| Crystal | Space group | System | measured | Method | Remark | Result |
|---|---|---|---|---|---|---|
| AlB5P6 | No. 38 | at p = 1 GPa | - | r2SCAN+rVV10 | - | density of electronic states g(E) within roughly 0.4 eV on either side of the Fermi level 0.043 states/eV per atom |
| TlGaSeTe | No. 132 | - | - | MACE-MPA-0 (machine-learned potential) | - | heat of formation -0.5 eV/atom |
| Lu4Mn13C4 | No. 65 | - | - | PBE | - | magnetization M 0.8 μ_B/atom |
| ZrSeTe | P63mc | - | - | optB88-vdW | - | cell volume per atom 29 A^3/atom |
| ordered Sn0.75Ge0.25S0.25Se1.75 | - | free-standing 2D crystal, both in-plane lattice constants changed by -1% | - | PBE | doubtful | EA 5.4 eV |
| TaW2MoS8 | Pmm2 | +2.4% uniaxial strain along [100] | - | PBE+D3(BJ) | - | cell volume per atom 18 A^3/atom |
| Hg2CrO4 | I4/mmm | - | - | revPBE+U | - | magnetization M 0.2 μ_B/atom |
| MoFeP | No. 62 | - | - | PBEsol | - | density of electronic states g(E) within roughly 0.4 eV on either side of the Fermi level 0.806 states/eV per atom |
| TiTaSi2 | No. 71 | biaxial ε_∥ = +3%, (010) plane | - | LDA | - | density of electronic states g(E) within roughly 0.2 eV on either side of the Fermi level 0.592 states/eV per atom; mean Fermi speed 5.149 10⁵ m/s |
| NiZnInSb | No. 156 | biaxial ε_∥ = +1.5%, (0001) plane | - | PBE | - | theoretical VBM–CBM gap 0.0 eV |
| SiO2 (silica) | No. 182 | +2.4% (10-10) biaxial strain, out-of-plane dimension fixed | - | PBE | - | E(ε) − E(0) 10.39 meV atom⁻¹; average of the two in-plane principal stresses (tension taken as positive) 4.192 GPa |
| KBe2BO3F2 | No. 155 | at p = 15 GPa | KBe2BO3F2 (R32) at ambient pressure: volume 11.78 Å³/atom (diffraction) | PBEsol | - | cell volume per atom 8 A^3/atom |
| ordered W0.5Mo0.5N | No. 9 | biaxial ε_∥ = -3%, (001) plane | - | SevenNet-0 (machine-learned potential) | - | cell volume per atom 10 A^3/atom |
| ordered PbS0.5Se0.5 | No. 166 | at p = 1 GPa | PbS0.5Se0.5 (alloy, Fm-3m) at ambient pressure: band gap 0.33 eV (300 K) | HSE06 | - | theoretical minimum direct band gap 0.655 eV |
| ZrN (zirconium nitride) | No. 194 | - | - | r2SCAN | doubtful | mean Fermi speed 5.915 10⁵ m/s |
| SnMoS4 | - | free-standing 2D crystal | - | LDA | - | density of electronic states g(E) within roughly 0.2 eV on either side of the Fermi level 0.397 states/eV per atom |
| Bi5Sb3 | No. 160 | [11-20] axis strained uniaxially by +0.8% | - | r2SCAN+D4 | - | cell volume per atom 34 A^3/atom |
| ordered In0.75Ga0.25S | No. 156 | - | - | PBE+D3(BJ) | - | cell volume per atom 25 A^3/atom |
| alpha-gallium nitride | - | - | band gap 3.4 eV (bulk) | HSE06 | - | theoretical minimum direct band gap 3.240 eV |
| W2Mo2Se3Te5 | P3m1 | -1.6% biaxial strain in the (0001) plane | - | rev-vdW-DF2 | - | cell volume per atom 23 A^3/atom |
| GeTe (germanium telluride) | - | free-standing 2D crystal, both in-plane lattice constants changed by -3% | - | PBEsol | - | E(ε) − E(0) 18.76 meV atom⁻¹; average in-plane stress (tensile positive) -2.474 N/m |
| AlB2-type zirconium diboride | No. 191 | biaxial ε_∥ = -2.4%, (0001) plane | - | PET-MAD-S 1.6 (machine-learned potential) | - | E(ε) − E(0) 14.08 meV atom⁻¹; average of the two in-plane principal stresses (tension taken as positive) -9.737 GPa |
| Li2VNbO6 | No. 146 | - | - | PET-OMat-S (machine-learned potential) | - | cell volume per atom 10 A^3/atom |
| PtPdNi2 | No. 12 | - | - | WC | - | magnetization M 0.5 μ_B/atom |
| Al2TaNbO8 | Cm | -4.5% uniaxial strain along [010] | - | SevenNet-l3i5 (machine-learned potential) | - | E(ε) − E(0) 19.60 meV atom⁻¹; σ (uniaxial, tension positive) -11.37 GPa |
| YAgOTe | No. 156 | - | - | r2SCAN+D3(BJ)-ATM | - | theoretical VBM–CBM gap 0.0 eV |
| ErS (erbium monosulfide) | No. 225 | - | - | PBE | not the ground state | density of electronic states g(E) within roughly 0.2 eV on either side of the Fermi level 3.610 states/eV per atom; mean Fermi speed 0.606 10⁵ m/s; spin polarisation in the vicinity of the Fermi level -94.40 %; largest on-site spin moment 2.311 μ_B |
| CuAl5 | No. 164 | - | - | WC | - | density of electronic states g(E) within roughly 0.4 eV on either side of the Fermi level 0.365 states/eV per atom |
| Hf3Si3N8 | Imm2 | at 4 GPa | - | PBEsol | - | m_e* 0.67 m_e |
| ScCu2InO4 | No. 12 | - | - | PBE | - | m_e* 0.51 m_e |
| ordered Sc0.5Al0.5N | No. 12 | sheared by +3% between the [010] and [100] axes | - | PBEsol | - | theoretical minimum direct band gap 1.622 eV |
| VCo2 | P-3m1 | on the lattice of VCr2 | - | RPBE | - | Fermi-level density of states 1.530 states/eV per atom; mean Fermi speed 1.945 10⁵ m/s; spin polarisation in the vicinity of the Fermi level -30.98 %; largest on-site spin moment 1.158 μ_B |